HSEsol gives Na2BaSnTe4 in I-42m a net spin moment of 0.00 μB/atom. In the lab, CdCrO4 (Cmcm) shows a volume of 14.29 Å³/atom (diffraction). PBE gives CdCrO4 in I41/amd an atomic volume of 13.5 Å^3/atom. r2SCAN predicts that Ti5As6 in C2/m has a net spin moment of 0.00 μB/atom. HSE06 predicts that magnesium orthotellurate in R-3 has a calculated band gap of 5.10 eV.